Computed values

optB86b-vdW gives Li2MgI4 in Cmmm a theoretical band gap of 3.46 eV.

LDA predicts that CdZnTe2 in P-4m2 ([110] axis strained uniaxially by +1%) has a theoretical band gap of 0.54 eV.

PBEsol predicts that IrIn6O12 in R-3 (+1% uniaxial strain along [0001]) has a theoretical band gap of 0.00 eV.

MS-B86bl predicts that PbWSSe3 in Pm has a theoretical band gap of 0.00 eV.

GLLB-SC predicts that F in I4/m has a theoretical band gap of 6.45 eV.

HSE06 gives Sn2Cd3Se2Te3 in Imm2 (lattice fixed to that of Sn2Ge3Se2Te3) a theoretical band gap of 0.00 eV.

DSH gives C4H8N2O3 in P21 a theoretical band gap of 8.61 eV. Measurements on it find an optical gap of 4.95 eV (powder, 300 K, optical absorption onset).

GW (G0W0@HSE06) gives Rb3K2AgSb2 in R-3m a theoretical band gap of 1.86 eV.

r²SCAN+SOC gives Au3Cu7 in C2/m (uniaxial strain ∥ [100]: +2.4%, transverse dimensions constant) a theoretical band gap of 0.00 eV.

PBEsol predicts that W2Ru5 in R-3m has a theoretical band gap of 0.00 eV.

GLLB-SC gives MgCd6ZnS8 in P-42m (under an applied pressure of 2 GPa) a theoretical band gap of 2.92 eV.

r2SCAN gives Mg2Zn3Se5 in Imm2 a theoretical band gap of 2.32 eV.